Crystal  Space group  Method  Result  experiment
Li2PtAl3O6  R-3m  PBEsol  net magnetic moment μ 0.00 μ_B/atom  -
hawleyite (cadmium sulfide)  -  HSE06  theoretical energy gap 2.10 eV  band gap = 2.5 eV